Calculations on CaMgW2O8 in I-4 with DFT-r2SCAN yield a static dielectric constant ε_0 of 19.

With DFT-PBEsol, we obtain for CsKRbIrH6 in F-43m (remark: doubtful) a harmonic average of the effective mass of holes over crystal directions of 9.230 m_0.

With vdW-DF-cx, we obtain for LiZrPdAl in F-43m, #216 a C44 of 98.82 GPa, a ν (Hill average) of 0.255, a longitudinal sound velocity v_l (polycrystalline) of 5.982 km/s, a polycrystalline transverse sound velocity of 3.429 km/s and an elastic-constant Debye temperature T_D of 450.9 K.

Calculations on GeMoCSn in P-4m2, #115 with DFT-r2SCAN yield a crystallographic density D_x of 6.525 g/cm^3, a mean nearest-neighbour distance of 2.244 Å, a cell parameter a of 3.481 Å, a lattice constant c of 12.57 Å and a ⟨d⟩ from the Mo site to its 2 NNs of 1.994 Å.

Calculations on Li5Pt in P4/mmm with DFT-r2SCAN (remark: without LO-TO splitting) yield a maximum zone-center phonon frequency (no LO-TO splitting) of 460 cm⁻¹.

With MS2, we obtain for Nb₂IrPd in P4/mmm, #123 an average volume per atom of 16 A^3/atom.

With DFT-r2SCAN, we obtain for In₂TiF₆ in C2/m, #12 (shear strain of +3% between the [001] and [010] directions) (remark: doubtful: it relaxed to a cell whose proportions differ from the given one's by over 8%) a calculated band-gap energy of 1.7 eV.

Calculations on In2SnTeO8 in Cmmm (at 4 GPa) with MACE-MPA-0+D3(BJ) (machine-learned potential) yield an average volume per atom of 12 A^3/atom.

With PET-OMat-S (machine-learned potential), we obtain for ZrTi₂CuIn₂ in I4/mmm, #139 a lowest q = 0 optical phonon frequency ν_opt (minus sign if imaginary) of 61.73 cm⁻¹.

With DFT-PBEsol, we obtain for Ca₂CuO₃ in Immm, #71 (uniaxial strain ε = +1% along [001]) an average volume per atom of 12 A^3/atom. Measurements on unstrained Ca2CuO3 (Immm) find a volume of 12.56 Å³/atom (diffraction).

Calculations on ordered PbS₀.₂Se₀.₈ in C2/m, #12 with GAM (remark: doubtful) yield an average electron effective mass of 0.17 m_0.

With DFT-HSE06, we obtain for Ga₂ZnGeO₆ in R3, #146 an average volume per atom of 10 A^3/atom.